Computed values

PdNi in C2/m was studied in PET-OMat-S (machine-learned potential), where its atomic volume equals 13.2 Å³/atom.
Within MACE-MPA-0 (machine-learned potential), SnC in P63mc (initial structure: P63mc) is found to have an atomic volume of 16.1 Å³/atom.
Within GGA-PBEsol, In6GaNAs6 in R3m is found to have an atomic volume of 25.9 Å³/atom.
Within PET-OMAD-S (machine-learned potential), Li2RhIn in F-43m is found to have an atomic volume of 15.1 Å³/atom.
NaCrO2 in C2/m was studied in MACE-MPA-0 (machine-learned potential), where its atomic volume equals 10.9 Å³/atom.
Li2CaSiO4 in P-3m1 was studied in PBE+D3(BJ), where its atomic volume equals 10.7 Å³/atom. Measurements on Li2CaSiO4 (I-42m) find a volume of 10.33 Å³/atom (diffraction).
Within GGA-PBE, LiCrSi2O6 in C2/c (alternating spin-up and spin-down (001) planes) is found to have an atomic volume of 10.5 Å³/atom. Experiment gives LiCrSi2O6 (C2/c) a volume of 10.15 Å³/atom (335 K, diffraction).
Cd2Mg2S3Te in Pmmm was studied in SevenNet-l3i5 (machine-learned potential), where its atomic volume equals 21.7 Å³/atom.